Computed values

Crystal	Space group	Case	Method	Remark	Result	experiment
BiIK2O6	Fm-3m	-	PBE0	-	calculated minimum direct band gap 4.019 eV	-
P4SbSc5	Immm	-	DFT (PBEsol)	-	lowest zone-center optical phonon frequency (negative if imaginary) 76.35 cm-1	-
AuMoV2	P4/nmm	-	hybrid DFT (HSE06)	-	density of states within about 0.2 eV of the Fermi energy 0.560 states/eV per atom	-
Mg3O4Zn	P3m1	-	LMBJ	-	calculated electronic band gap 4.07 eV	-
AgNb4Pd	Cmmm	-	r2SCAN+SOC	-	density of states within about 0.2 eV of the Fermi energy 0.554 states/eV per atom	-
LaNiSn	P4/nmm	-	WC	-	density of states within about 0.2 eV of the Fermi energy 0.649 states/eV per atom	-
AlMo2NaO8	P-3m1	-	DFT (PBEsol)	doubtful: two programs disagree under PBEsol	birefringence (n_e − n_o) -0.065	-
BaSrCaF6	Imm2	-	DFT (r2SCAN)	-	m_e* 0.54 m0	-
Cu3O4P	P-43m	-	PET-OMat-S (machine-learned potential)	-	volume per atom 11.6 Å³ per atom	-
As4GaIn3	P-4m2	-	hybrid DFT (HSE06)	-	calculated electronic band gap 0.47 eV	As4GaIn3 (alloy, F-43m): band gap 0.57 eV (13 K, photoluminescence)
Ni4PtZr	F-43m	under an applied pressure of 7.5 GPa	HSE03	-	lowest zone-center optical phonon frequency (negative if imaginary) 135.8 cm-1	-
Ca2Ge5Mg2Si	Pm	-	DFT (r2SCAN)	-	mean bond length at the Si site for 4-fold coordination 2.496 Å; mean bond length at the Ge site for 4-fold coordination 2.575 Å	-
BaCa2FeO5	Immm	-	DFT (PBEsol)	doubtful	Debye temperature (elastic) 524.4 K	-
C2CuK	P4/mmm	-	DFT (r2SCAN)	-	m_e* 0.52 m0	-
NbO2Sc6Ta	Fm-3m	-	SevenNet-0 (machine-learned potential)	-	volume per atom 17.9 Å³ per atom	-
cubic CdS	F-43m	(110) biaxial strain, ε = +1%	Stillinger-Weber (force field)	-	strain energy 2.059 meV/atom; average of the two in-plane principal stresses (tension taken as positive) 1.311 GPa	-
Au2Cu9Pd	P-3m1	-	DFT (r2SCAN)	-	ρ_calc 11.60 g cm⁻³; mean nearest-neighbor separation 2.610 Å; lattice parameter along the a axis 5.249 Å; lattice constant c 6.434 Å; mean bond length between the Pd site and its 12 nearest neighbours 2.615 Å	-
As2Se3	P-3m1	+1.6% biaxial strain in the (0001) plane	r2SCAN+D3(BJ)	without LO-TO splitting	highest phonon wavenumber at q = 0 (without LO–TO splitting) 250 cm-1	-
La4P3Se	I4/mmm	on the lattice of Y4P3Se	hybrid DFT (HSE06)	-	calculated electronic band gap 0.00 eV	-
BeCN2	I-42d	under an applied pressure of 12 GPa	DFT (r2SCAN)	-	lowest zone-center optical phonon frequency (negative if imaginary) 123.9 cm-1; orientation-averaged phonon thermal conductivity at 300 K 32.74 W m-1 K-1; κ_L perpendicular to c at 300 K 25.28 W m-1 K-1; c-axis component of the lattice thermal conductivity tensor at 300 K 47.67 W m-1 K-1; mean phonon thermal conductivity κ_ph at 300 K, excluding phonon-isotope scattering 32.81 W m-1 K-1	-
OsPdSb	F-43m	-	r2SCAN+SOC	-	volume per atom 18.7 Å³ per atom	-
TaV2	P-3m1	at the lattice parameters of V2W	DFT (r2SCAN)	-	room-temperature resistivity 37.1 μΩ-cm	-
Bi2LaMgNi2	P-3m1	-	DFT (PBEsol)	-	calculated electronic band gap 0.00 eV	-
La2O3Y	P-3m1	(0001) biaxial strain, ε = +2.4%	hybrid DFT (HSE06)	-	density of states within about 0.2 eV of the Fermi energy 0.379 states/eV per atom; strain energy 9.077 meV/atom; average of the two in-plane principal stresses (tension taken as positive) 4.111 GPa	-
Cr2NbSi	Ama2	-	AM05	doubtful: it includes the strain energy of another functional's geometry	ΔE_f -0.33 eV/atom	-
GeMgN2	R-3m	-	SOGGA	-	lowest zone-center optical phonon frequency (negative if imaginary) 119.0 cm-1	-
HgPb3SeTe3	Amm2	-	HISS	-	m_e* 0.22 m0	-
orthorhombic GeNi	Pnma	(001) biaxial strain, ε = -1%	DFT (PBEsol)	-	volume per atom 13.0 Å³ per atom	unstrained GeNi (Pnma): volume 13.40 Å³/atom (diffraction)
BaO6Sb2	Pbam	-	PET-OMat-S+D3(BJ) (machine-learned potential)	-	bulk modulus K 126 GPa	-
AsIn2N	P4/mmm	-	AM05	-	density of states within about 0.2 eV of the Fermi energy 0.496 states/eV per atom; ⟨v_F⟩ 5.207 10⁵ m/s	-
Cu2GeS2Se	Imm2	-	DFT (PBEsol)	-	Debye temperature (elastic) 323.5 K	-
NbSiW	Pnma	-	HISS	-	calculated electronic band gap 0.00 eV	-